First-principles data

ZrRhSn (P-62c) by r2SCAN → net spin moment 0.0 μB/atom
K3Mg2F7 (I4/mmm) by r²SCAN0 → ΔE$_f$ -3.5 eV atom⁻¹
Na$_4$Si$_5$N$_8$ (C2) by derived from the RPA on formation and cohesion (on PBEsol's orbitals) → ΔE$_f$ per N atom (RPA) -2.02 eV
MnCl$_2$ (Pnnm) by r²SCAN+U+rVV10 fit to orders → width of the magnon spectrum from mapping the energies of magnetic orders onto a spin model 16 meV, Curie-Weiss temperature from energy mapping -127 K, spin-wave speed c from a spin model fitted to the energies of magnetic orderings 6.0 km s⁻¹ [measured: MnCl2 (phase not stated): Curie-Weiss temperature 3 K (2 to 800 K)]
RbCrS$_2$ (R$\bar{3}$m), start: HSE06 by G₀W₀@HSE06 → G₀W₀(HSE06) fundamental gap 3.28 eV, minimum spin-conserving direct band gap (HSE06+G0W0) 3.50 eV, exchange splitting of the conduction band minimum from G0W0 on top of HSE06 0.19 eV, exchange splitting of the valence band maximum from G0W0 on top of HSE06 0.17 eV
Rb4ZnCrSe4 (Cmme) by PBE → mass density 3.82 g/cm^3, decomposition energy (negative if stable) 58 meV per atom, cohesion energy 2.78 eV atom⁻¹
Li$_2$RhAs (P4/nmm) by r2SCAN → volume 13 Å3/atom
LiOH·H$_2$O (P2) by r²SCAN+D4 → net spin moment 0.0 μB/atom
CsZnGaS$_3$ (C222$_1$) by r2SCAN → net spin moment 0.0 μB/atom
LiYSe$_2$ (R$\bar{3}$m) by HSEsol → net spin moment 0.0 μB/atom
GdPaPt$_2$ (P2$_1$/m) by r2SCAN → net spin moment 0.0 μB/atom
Sr$_2$FeRuO$_6$ (C2/m) by r²SCAN+U → calculated lowest direct bandgap 1.14 eV
NaLi$_2$Bi (Fm$\bar{3}$m) by HSE06 → calculated band-gap energy 0.8 eV
SrRh$_3$B (Pm$\bar{3}$m) by PBE → ΔE$_f$ -0.3 eV atom⁻¹
ScMn2Al3 (Pmmm) by r2SCAN → modulus of elasticity in shear 59 GPa, Young modulus 144 GPa
LaCuO3 (Pm-3m) by r2SCAN → ΔE$_f$ -2.2 eV atom⁻¹
LaYNiMnO$_6$ (P$\bar{1}$) by r2SCAN → net spin moment 0.5 μB/atom
ClF$_5$ (I4) by HSE06 → calculated band-gap energy 5.2 eV
FeAsO$_4$ (I4$_1$md) by a study of an altermagnet's splitting in HSE06 (with r²SCAN+rVV10's k-mesh correction) (remark: from a coarse k-mesh) → mean AM spin splitting at the HSE06 level 0.204 eV
TaNb$_4$Se$_4$ (I4/m) by r²SCAN+rVV10 → net spin moment 0.0 μB/atom
W$_3$NiB$_3$ (Cmcm) by r2SCAN → volume 10 Å3/atom
Nb2PuSb2Si2 (I4/mmm, #139) by PBE → mass density 8.58 g/cm^3, decomposition energy (negative if stable) 111 meV per atom, cohesion energy 5.02 eV atom⁻¹, density of states at the Fermi level 0.77 per eV per atom
BiCdO$_2$Br (Cmcm) by r²SCANh → ΔE$_f$ -1.2 eV atom⁻¹
CsO4Ru (I4_1/a, #88) by PBE → ΔE$_f$ -1.2 eV atom⁻¹
NaGa$_2$H$_7$ (P2$_1$) by r2SCAN → ΔE$_f$ 0.0 eV atom⁻¹
FeNi (P4/nmm) by r2SCAN → volume 11 Å3/atom [measured: FeNi (P4/mmm): volume 11.49 Å³/atom (diffraction)]
AsOBr (C2) by r²SCAN+D4 → net spin moment 0.0 μB/atom
BeAl$_2$O$_4$ (P$\bar{3}$m1) by r2SCAN → net spin moment 0.0 μB/atom
Na2CdGe2S6 (Cc) by r²SCANh → net spin moment 0.0 μB/atom
KNaSO$_4$ (Cc) by r2SCAN → ΔE$_f$ -2.0 eV atom⁻¹
SrRu2GeSi (Fdd2) by PBE → net spin moment 0.0 μB/atom
LiIr (P$\bar{6}$m2) by PBE → mass density 12.22 g/cm^3, cohesion energy 4.72 eV atom⁻¹, density of states at the Fermi level 0.58 per eV per atom